MgHgTe₂ (Pmc2₁); DFT-HSE06; computed smallest valence-to-conduction band separation at the same k-point 1.50 eV
In₂GaAlO₆ (P6̄m2); DFT-r2SCAN; computed smallest valence-to-conduction band separation at the same k-point 2.82 eV
LuScO₃ (Pnma); DFT-HSE06; computed smallest valence-to-conduction band separation at the same k-point 6.52 eV
CsAlH2 (Cmcm); DFT-HSE06; computed smallest valence-to-conduction band separation at the same k-point 1.39 eV
CaFeSi₂O₆ (C2/c); r2SCAN+U; computed smallest valence-to-conduction band separation at the same k-point 3.16 eV
Cs₂PdI₂Br₂ (Cmmm); r2SCAN+rVV10; computed smallest valence-to-conduction band separation at the same k-point 1.28 eV
monoclinic GeP (C2/m); DFT-HSE06; computed smallest valence-to-conduction band separation at the same k-point 1.74 eV; vs lab value: band gap 0.9 eV
SrMg(CO₃)₂ (R3̄c); DFT-r2SCAN; computed smallest valence-to-conduction band separation at the same k-point 5.90 eV
TlTaF₆ (Fm3̄m); DFT-r2SCAN; computed smallest valence-to-conduction band separation at the same k-point 5.54 eV
AlRuO4 (P-421m); DFT-HSE06; computed smallest valence-to-conduction band separation at the same k-point 1.54 eV
Ca2BN2Cl (R-3m); DFT-HSE06; computed smallest valence-to-conduction band separation at the same k-point 4.55 eV; theoretical density 2.41 g/cm3; energy above the lowest-energy combination of other phases -47 meV per atom; vs lab value: Ca2BN2Cl (orthorhombic): density 2.5 g/cm³ (from X-ray cell); Ca2BN2Cl (Pnma): band gap 3.99 eV (powder, diffuse reflectance)
KOH·2H₂O (Imma); r2SCAN+rVV10; computed smallest valence-to-conduction band separation at the same k-point 5.48 eV
RbAuF₄ (I4/mcm); DFT-HSE06; computed smallest valence-to-conduction band separation at the same k-point 4.86 eV; theoretical density 4.97 g/cm3; vs lab value: density 5.25 g/cm³ (KBrF4 type, powder, X-ray density)
Bi₃Te₃BrCl₂ (P31m); DFT-HSE06; computed smallest valence-to-conduction band separation at the same k-point 1.83 eV
NaLi₂As (Fm3̄m); r2SCANh; computed smallest valence-to-conduction band separation at the same k-point 2.80 eV; theoretical density 2.86 g/cm3; energy above the lowest-energy combination of other phases 18 meV per atom
LiVF3 (R3c); r2SCAN+U; computed smallest valence-to-conduction band separation at the same k-point 2.69 eV
CrVAs2O6 (P-31c); r2SCAN+rVV10; computed smallest valence-to-conduction band separation at the same k-point 0.79 eV
Rb₂PdS₃ (C2/c); DFT-HSE06; computed smallest valence-to-conduction band separation at the same k-point 1.98 eV
HgPdCl₄ (P4̄2₁m); DFT-HSE06; computed smallest valence-to-conduction band separation at the same k-point 2.39 eV
CoI₂ (Pnnm); r2SCAN+U+rVV10; computed smallest valence-to-conduction band separation at the same k-point 1.88 eV
Na₃PS₄ (P4̄3m); DFT-HSE06; computed smallest valence-to-conduction band separation at the same k-point 4.54 eV; vs lab value: Na3PS4 (P-421c): band gap 4.05 eV (powder, UV-vis diffuse reflectance)
Bi2CuS3Cl (Cm); DFT-HSE06; computed smallest valence-to-conduction band separation at the same k-point 1.34 eV
Rb₂LiLuF₆ (Fm3̄m); DFT-r2SCAN; computed smallest valence-to-conduction band separation at the same k-point 7.15 eV
CaEuF₄ (I4₁/amd); DFT-HSE06; computed smallest valence-to-conduction band separation at the same k-point 2.70 eV
TlHgCl₃ (Pm3̄m); DFT-HSE06; computed smallest valence-to-conduction band separation at the same k-point 2.42 eV; vs lab value: TlHgCl3 (Pnma): band gap 2.74 eV (single crystal, 292 K, optical absorption edge)
Cs₂AuO₂I (P2₁/m); DFT-HSE06; computed smallest valence-to-conduction band separation at the same k-point 3.77 eV
CsPrCdTe₃ (Cmcm); DFT-HSE06 (remark: 4f levels left out); computed smallest valence-to-conduction band separation at the same k-point 2.26 eV
Hf(SeO₃)₂ (P2₁/c); DFT-HSE06; computed smallest valence-to-conduction band separation at the same k-point 5.85 eV; computed SOC-corrected band gap 5.84 eV; theoretical density 4.90 g/cm3; energy above the lowest-energy combination of other phases -105 meV per atom
Nb(BO₃)(TeO₃) (P2₁); DFT-HSE06; computed smallest valence-to-conduction band separation at the same k-point 4.63 eV; theoretical density 3.99 g/cm3; energy above the lowest-energy combination of other phases 29 meV per atom
Sr2GeS4 (P21); DFT-HSE06; computed smallest valence-to-conduction band separation at the same k-point 3.72 eV
Cs₂TiF₆ (P3̄m1); HSEsol; computed smallest valence-to-conduction band separation at the same k-point 7.38 eV; theoretical density 4.35 g/cm3; energy above the lowest-energy combination of other phases -46 meV per atom; vs lab value: density 4.1 g/cm³
KGd₂Cl₄F₃ (Cmmm); DFT-r2SCAN; computed smallest valence-to-conduction band separation at the same k-point 3.78 eV